Calculated properties

Calculations on FeAl(BO3)2 (space group R-3) with r2SCAN+U (remark: without LO-TO splitting) yield an ω_max(Γ) of 1249 1/cm. Calculations on Na2BO2(OH) (space group Pnma) with r2SCAN (remark: without LO-TO splitting) yield an ω_max(Γ) of 2692 1/cm. With r2SCAN, we obtain for Nd5As2O10Cl (space group C2/m) (remark: without LO-TO splitting) an ω_max(Γ) of 756 1/cm. With r2SCAN, we obtain for BaPt(BO3)2 (space group R-3) (remark: without LO-TO splitting) an ω_max(Γ) of 1265 1/cm. With r2SCAN+rVV10, we obtain for AsS2 (space group P-1) (remark: without LO-TO splitting) an ω_max(Γ) of 482 1/cm. With r2SCAN+rVV10, we obtain for GaSnON (space group Pca2_1) (remark: without LO-TO splitting) an ω_max(Γ) of 688 1/cm. Calculations on Pb2As2O5 (space group P21/c) with r2SCAN (remark: without LO-TO splitting) yield an ω_max(Γ) of 759 1/cm. With r2SCAN, we obtain for Ag3InF6 (space group R-3c) (remark: without LO-TO splitting) an ω_max(Γ) of 481 1/cm. With r2SCAN, we obtain for Ba2In2O5 (space group C2/c) (remark: has imaginary modes; without LO-TO splitting) an ω_max(Γ) of 655 1/cm. Calculations on Zr5RuSb3 (space group P6_3/mcm) with r2SCAN (remark: has imaginary modes; without LO-TO splitting) yield an ω_max(Γ) of 251 1/cm. With r2SCAN+rVV10, we obtain for K2PdBrCl3 (space group Amm2) (remark: without LO-TO splitting) an ω_max(Γ) of 325 1/cm. Calculations on GeSb2Te4 (space group Pbam) with r2SCAN+rVV10 (remark: without LO-TO splitting) yield an ω_max(Γ) of 185 1/cm. When GeSb2Te4 (alloy, R-3m) is measured, the highest zone-centre phonon is 172.5 cm⁻¹ (film, Raman scattering at 633 nm).